* tetragonal NbMoHf (P4/nmm): TM N(E) within ~0.4 eV of EF 1.198 states/eV per atom
* trigonal Ga2Co2Ge (P-3m1), Tl-on-Ga substitution (Tl_Ga), 1 of 12 replaced: DFT-r2SCAN substitutional energy 1.8 eV
* tetragonal Ga4Zn3AgY2 (P-4m2), Cd-on-Zn substitution (Cd_Zn) (4-fold site), 1 of 12 replaced: DFT-r2SCAN N(E) within ~0.4 eV of EF 0.325 states/eV per atom
* orthorhombic Au5Hf(010) (Cmmm), 12.0 Å thin film: MS-PBEl (remark: doubtful: it includes the strain energy of another functional's geometry) surface energy γ 1.0 J m⁻²
* M-type gadolinium tantalate (C2/c), Lu-on-Gd substitution (Lu_Gd), 1 of 4 replaced: HISS calculated widest gap in the density of states around EF 6.399 eV, calculated gap between the highest occupied and lowest unoccupied levels 6.399 eV, M_tot per cell 21 μB, maximum local spin moment 6.933 μB
* tetragonal LaMgSb2 (P4/nmm), neutral interstitial La (La_i), 64-atom supercell, referenced to the pure elements: OFR2 (remark: doubtful: it includes the strain energy of another functional's geometry) E_form 1.4 eV
* tetragonal BiUTe (P4/nmm), neutral Bi antisite on the U site (Bi_U), 24-atom supercell, referenced to the pure elements: DFT-r2SCAN (remark: doubtful: it includes the strain energy of another functional's geometry) E_form 2.6 eV
* IrCo2Pt (R-3m), (11-20) surface, 13.2 Å film: DFT-PBEsol N(E) within ~0.2 eV of EF 1.433 states/eV per atom, DOS spin polarization near EF -19.35 %, maximum local spin moment 1.923 μB
* tetragonal Cu4Mg2Ca (I4/mmm): DFT (LDA) N(E) within ~0.2 eV of EF 0.340 states/eV per atom
* monoclinic PtSbAs(001) (P21/c), 9.4 Å thin film: TM (remark: doubtful: it includes the strain energy of another functional's geometry) surface energy γ 1.0 J m⁻²
* TaCo2NiSi5 (P3m1), (11-20) surface, 5.7 Å film: TASK N(E) within ~0.2 eV of EF 0.464 states/eV per atom
* monoclinic Al2Zn4Sc3 (C2/m): BEEF-vdW (remark: doubtful: it includes the strain energy of another functional's geometry) ΔEf -0.4 eV/atom
* orthorhombic LaNbO4 (lanthanum niobate) (Cmc21): MACE-MPA-0 (machine-learned potential) volume per atom 14 Å³ per atom; vs experiment: LaNbO4 (C2/c): volume = 13.85 Å³/atom (diffraction)
* V8Ir (I4/mmm), (100) surface, 4.4 Å film: r²SCAN+SOC (remark: doubtful: it includes the strain energy of another functional's geometry) surface energy γ 3.3 J m⁻²
* Ba4AgZn (P4/mmm), Al substituting for Zn, 1 in 4: vdW-DF2 (remark: doubtful: the average over energy may be far from the value at the Fermi level itself, and can even change the other way) N(E) within ~0.4 eV of EF 1.072 states/eV per atom
* TiMoN2 (P63/mmc), neutral Ti-on-Mo antisite, 32-atom cell: DFT (LDA) N(E) within ~0.4 eV of EF 0.433 states/eV per atom
* MgBe2Te3 (Cc), (010) surface, 12.6 Å film: DFT-PBEsol ionisation energy 5.3 eV
* hexagonal Au5Sc (P-62m), Cd-on-Au substitution (Cd_Au) (next to 10 Au and 2 Sc), 1 of 30 replaced: MS-B86bl (remark: doubtful: it includes the strain energy of another functional's geometry) substitutional energy -0.2 eV
* NiCuIn4, (101) film, about 7 Å thick ({111} on the underlying cubic axes), with Al for the outermost In: optPBE-vdW E_vac − EF 4.1 eV
* Na2TiO3 (C2/c), (001) surface, 5.0 Å film: PBEsol+U calculated E_gap 3.7 eV
* MgZn2-type BaNa2, In-on-Na substitution (In_Na) (site 1 of 2), 1 of 24 replaced: optB88-vdW N(E) within ~0.4 eV of EF 0.779 states/eV per atom
* Sr4InAu3N4 (I4mm): DFT-HSE06 (remark: doubtful: it includes the strain energy of another functional's geometry) ΔEf -0.2 eV/atom
* orthorhombic PdCs2SeTe (Imm2), neutral interstitial Cu (Cu_i), calculated in a cell of 35 atoms: DFT-PBEsol calculated widest gap in the density of states around EF 0.784 eV, calculated gap between the highest occupied and lowest unoccupied levels 0.000 eV
* rhombohedral ZrYP2(11-20) (R-3m), 13.3 Å thin film: DFT-PBEsol surface energy γ 1.7 J m⁻²